Benchmark for BaHoFe2O5 (Pmma)

Volume
- calculated, r²SCAN+U: 12.94 Å³/atom
- calculated, PBE+U: 13.4 Å³/atom
- measured: 12.87 Å³/atom (diffraction)